Calculated properties

Sc6O (P-31m), -1.2% biaxial strain in the (0001) plane by SevenNet-l3i5 (machine-learned potential) → volume per atom 20.1 Å³/atom
hexagonal Mn3Si (P6_3/mmc) by DFT-PBEsol (remark: not the ground state) → volume per atom 10.9 Å³/atom [expt.: Mn3Si (Fm-3m): volume = 11.67 Å³/atom (diffraction)]
tetragonal ordered Sn0.25Ge0.5Si0.25Se2 (P-4), under biaxial strain of +0.5% in the (100) plane by DFT-PBEsol → volume per atom 27.7 Å³/atom
cubic CaRuO3 (Pm-3m) by optB88-vdW (remark: doubtful) → volume per atom 11.9 Å³/atom [expt.: CaRuO3 (Pnma): volume = 11.29 Å³/atom (diffraction)]